Task: estimate the DFT-HSE06 result for YInGa₂N₄ [I4̄] (-3.6% biaxial strain parallel to (001), zero out-of-plane strain).
Answer: theoretical band gap 2.9 eV

Q: What does DFT-r2SCAN give for Co₄HfNbSi₄ [Cmmm] (uniaxially strained by +2.4% along [100], zero transverse strain) (remark: without LO-TO splitting)?
A: The maximum zone-center phonon frequency (no LO-TO splitting) is 531 cm⁻¹.

Q: What does DFT-HSE06 give for chalcopyrite ZnSnSb₂ (-1% uniaxial strain parallel to [110])?
A: The cell volume per atom is 32 Å³ per atom.

Task: estimate the DFT-r2SCAN result for BaCaOS [P6₃mc].
Answer: calculated density 3.606 g cm⁻³, average nearest-neighbour interatomic distance 2.409 Å, lattice parameter a 4.296 Å, cell length c 12.99 Å and mean radius of the first coordination shell around the calcium site 2.137 Å

In experiments on ZrIrGe (Pnma), the Debye temperature is 374 K (polycrystal, calorimetric, T^3 term of low-temperature specific heat).
Q: What does MACE-MPA-0 (machine-learned potential) give for ZrIrGe [P6̄m2]?
A: The elastic stiffness coefficient c44 is 58.64 GPa, the ν_VRH is 0.328, the aggregate compressional wave velocity V_P is 4.699 km s⁻¹, the transverse sound velocity v_t of the polycrystalline aggregate is 2.376 km s⁻¹ and the elastic Debye temperature θ_D is 308.2 K.

Task: estimate the DFT-r2SCAN result for PtAuBi₃ [P2₁/m] (remark: without LO-TO splitting).
Answer: maximum zone-center phonon frequency (no LO-TO splitting) 136 cm⁻¹

Task: estimate the DFT-HSE06 result for CuPbAsO₄ [P1̄].
Answer: theoretical minimum direct energy gap 3.423 eV

Q: What does LAK give for NaBa4B3N6 [Im-3m]?
A: The E_f is -1.2 eV atom⁻¹.